Simulation summary

We ran MACE-MPA-0 (machine-learned potential) on Ca₂Au₂Pb [P4/mbm, tetragonal] and found that its atomic volume is 25.7 Å^3/atom. As measured, it has a volume of 24.72 Å³/atom (293 K, diffraction).
We ran PBE+D3(BJ) on WReSe₄ [P6̄m2, hexagonal] and found that its DOS within ~0.2 eV of E_F is 0.557 states/eV per atom.
We ran SevenNet-0 (machine-learned potential) on YLuO₃ [R32, rhombohedral] (+2% biaxial (112̄0) strain at constant perpendicular cell length) and found that its elastic strain energy is 10.87 meV per atom and its average in-plane stress (tensile positive) is 5.916 GPa.
We ran PBE+SOC on Pb3C2Ge [P3m1] and found that its DOS within ~0.2 eV of E_F is 0.227 states/eV per atom.
When WMoS₂Se₂ [P3m1, trigonal] ((0001) biaxial strain, ε = +4.5%) is calculated with SevenNet-l3i5+D3(BJ) (machine-learned potential) (remark: without LO-TO splitting), the highest phonon wavenumber at q = 0 (without LO–TO splitting) is 401 cm⁻¹.
When La₃V₄Ir₄ [I4̄3m, cubic] is calculated with DFT (PBE), the largest on-site spin moment is 0.000 μ_B.
When In2GaAlO6 [R3] is calculated with SevenNet-0+D3(BJ) (machine-learned potential), the atomic volume is 11.1 Å^3/atom.
We ran DFT (PBE) on InLiO [P4/mmm, tetragonal] ((110) biaxial strain, ε = +1.6%) and found that its calculated E_g is 0.00 eV.
We ran DFT (PBEsol) on YScBN3 [Imm2] and found that its ΔE_f is -0.94 eV/atom.
We ran DFT (PBEsol) on RuCo₂NiSi₈ [Cmmm, orthorhombic] ((001) biaxial strain, ε = -2%) and found that its calculated E_g is 0.00 eV.
We ran DFT (PBEsol) on Mo₃Ru₆Co [P3m1, trigonal] and found that its ΔE_f is 0.11 eV/atom.
When TaNbMo₂Ir₄Si₄ [Pm, monoclinic] ((001) biaxial strain, ε = -1.6%) is calculated with DFT (PBEsol), the longest Nb bond length in the first coordination shell is 3.323 Å and the relative change in the (001) interplanar spacing is 1.328 %.
We ran DFT (PBEsol) on VNbO₄ [P2₁, monoclinic] (+2% [100] uniaxial strain) and found that its longest Nb bond length in the first coordination shell is 2.000 Å and its mean lateral strain ε_lat is -0.731 %.
We ran SevenNet-l3i5 (machine-learned potential) on CaCdZn₄O₆ [Cm, monoclinic] and found that its G_VRH is 26.83 GPa, its Young's modulus (Voigt–Reuss–Hill average) is 74.31 GPa, its ν_VRH is 0.385, its longitudinal wave velocity of the polycrystalline aggregate is 5.334 km/s, its transverse acoustic velocity v_T in polycrystalline form is 2.307 km/s and its elastic-constant Debye temperature T_D is 321.9 K.
We ran DFT (PBE) on Bi₂VPO₈ [I4̄, tetragonal] and found that its ΔE_f is -1.91 eV/atom.
We ran rev-vdW-DF2 on LiMg₆MnO₈ [P4/mmm, tetragonal] (remark: doubtful: the average over energy may be far from the value at the Fermi level itself, and can even change the other way) and found that its near-E_F spin polarization is 36.37 %.